Calculated properties

DFT-r2SCAN gives orthorhombic ordered YSn₀.₅Ge₀.₅ (Amm2) (superlattice with a 1 + 1 repeat) a formation energy of -0.91 eV/atom.
evGW0@r2SCAN predicts that monoclinic Al₂SeSBrCl (Pm) (superlattice with a 1 + 1 repeat) has a computed band gap of 4.75 eV.
DFT-r2SCAN predicts that monoclinic Pb₃SnS₂Te₂ (Cm) has a median energy of the optical transitions of 2.656 eV.
DFT-PBEsol gives orthorhombic CoNiCu₂ (Imm2) a magnetic moment of 0.48 μB/atom.
DFT-PBEsol gives orthorhombic Cu₃FeSe₂S₂ (Cmm2) (superlattice with a 1 + 1 repeat) a magnetic moment of 0.38 μB/atom.
DFT-HSE06 gives β-Ti₃Au a computed band gap of 0.00 eV. In experiments on it, the band gap is 0 eV (A15, a metal, no gap).
PET-MAD-S 1.6 (machine-learned potential) gives Ba2PtCuBiSb (P-6m2) (1 + 1 superlattice) a formation energy of -0.91 eV/atom.
MACE-MPA-0 (machine-learned potential) gives tetragonal CaCoSn (P4/nmm) a shear modulus (Hill average) of 25.21 GPa, a Young's modulus (Hill average) of 63.68 GPa, an elastic constant C11 of 88.10 GPa, an elastic constant C12 of 24.77 GPa, an elastic constant C13 of 26.48 GPa and an elastic constant C33 of 72.33 GPa.
PET-OMat-S (machine-learned potential) predicts that CaLaCu2Si2Ge2 (Amm2) (1 + 1 superlattice) has a volume of 19.2 Å³/atom.
DFT-PBEsol predicts that monoclinic CrTi₂HfC₂N₂ (Cm) (superlattice with a 4 + 4 repeat) has a magnetic moment of 0.22 μB/atom.
DFT-PBEsol gives rhombohedral RbCsKCu₃P₂ (R3̄m) (superlattice with a 2 + 2 repeat) an elastic constant C33 of 48.75 GPa, an elastic constant C44 of 12.11 GPa, a Poisson's ratio (Hill average) of 0.336, a longitudinal speed of sound in a polycrystal of 3.039 km/s, a transverse speed of sound in a polycrystal of 1.509 km/s and an elastic Debye temperature of 172.3 K.
DFT-PBEsol gives orthorhombic RuNiPt₄ (Amm2) a magnetic moment of 0.24 μB/atom.
SCAN predicts that a nanosheet of ordered In₀.₅Ga₀.₅Se (remark: doubtful) has an ionization potential of 6.02 eV.
MACE-MPA-0 (machine-learned potential) gives hexagonal YPtNiIn (P6₃mc) a volume of 19.4 Å³/atom.
r2SCAN+SOC predicts that orthorhombic Ba₂Ag₄Zn₂SiGe (Pmm2) (superlattice with a 1 + 1 repeat) has a density of states within about 0.4 eV of the Fermi level of 0.316 states/eV per atom.
DFT-PBEsol gives LaYCo2Bi4 (P4/nmm) (2 + 2 superlattice) a density of states within about 0.4 eV of the Fermi level of 0.651 states/eV per atom, a spin polarisation near the Fermi level of -12.29 % and a largest spin moment on one atom of 0.894 μB.
DFT-PBEsol gives tetragonal Sc₄Ru₂LiCu (P4/nmm) (superlattice with a 2 + 2 repeat) an elastic Debye temperature of 347.7 K.
DFT-PBEsol gives Na2SrCaSb2 (P-4m2) (4 + 4 superlattice) a volume of 34.3 Å³/atom.
DFT-PBEsol gives wurtzite gallium nitride an electron effective mass of 0.17 m_e. In experiments on it, the electron mass is 0.2 m_e (wurtzite).
SOGGA11 gives tetragonal dinickel boride (Ni₂B) (I4/mcm) a formation energy of -0.18 eV/atom. When it is measured, the formation enthalpy is -63.8 kJ/mol, or -0.22 eV/atom (tetragonal, 298 K).
PET-OMat-S (machine-learned potential) gives tetragonal YAuCd (P4/mmm) a shear modulus (Hill average) of 22.21 GPa, a Young's modulus (Hill average) of 60.53 GPa, an elastic constant C11 of 89.96 GPa, an elastic constant C12 of 63.70 GPa, an elastic constant C13 of 63.15 GPa and an elastic constant C33 of 100.3 GPa.
DFT-r2SCAN gives tetragonal titanium orthosilicate (TiSiO₄) (I4₁md) a density of 4.254 g/cm³, a mean distance to the nearest neighbour of 1.788 Å, a lattice constant a of 6.183 Å, a lattice constant c of 5.715 Å and a mean distance from Ti to its 6 nearest neighbours of 1.943 Å.
DFT-r2SCAN gives tetragonal CaYSeS (P4mm) (superlattice with a 4 + 4 repeat) a volume of 23.2 Å³/atom.
rSCAN predicts that monoclinic PdCuTe₂Se₂ (P2/m) (superlattice with a 1 + 1 repeat) (remark: doubtful: it includes the strain energy of another functional's geometry) has a formation energy of -0.14 eV/atom.
BEEF-vdW predicts that trigonal NaCuMnSe₂ (P3m1) has a computed band gap of 0.57 eV.
PET-OMat-S (machine-learned potential) predicts that VMnCr (Cmmm) (1 + 1 superlattice) has a formation energy of -0.13 eV/atom.
DFT-PBEsol predicts that Mn2CoIrPt4 (P4/mmm) (2 + 2 superlattice) (remark: not the ground state) has a magnetic moment of 1.08 μB/atom.
DFT-HSE06 gives orthorhombic SrCaPb (Pnma) a computed band gap of 0.65 eV.
TPSS predicts that tetragonal MgTaAu₂ (P4/mmm) has a density of states within about 0.4 eV of the Fermi level of 0.549 states/eV per atom.
rev-vdW-DF2 predicts that rhombohedral AlSbGa₂Se₄Te₂ (R3m) (superlattice with a 1 + 1 repeat) (remark: doubtful: the gap is so narrow that the bands may be crossed or inverted) has a computed band gap of 0.03 eV.
DFT-r2SCAN gives triclinic LaYFe₂C₄ (P1) (superlattice with a 2 + 2 repeat) (remark: doubtful) a volume of 13.1 Å³/atom.
DFT-r2SCAN gives tetragonal Ba₂NiPtRu₂Ge₄ (P4̄m2) (superlattice with a 1 + 1 repeat) a density of states within about 0.4 eV of the Fermi level of 0.360 states/eV per atom.